Task: estimate the DFT-PBE result for HgV$_2$P$_4$O$_{14}$ (No. 2).
Answer: mean atomic volume 12.9 Å^3/atom
Experimentally, HgV2P4O14 (P-1) has a volume of 12.29 Å³/atom (diffraction).

Q: What does r2SCAN+D4 give for K$_3$NaTe$_2$O$_6$ (No. 147)?
A: The mean atomic volume is 18.0 Å^3/atom.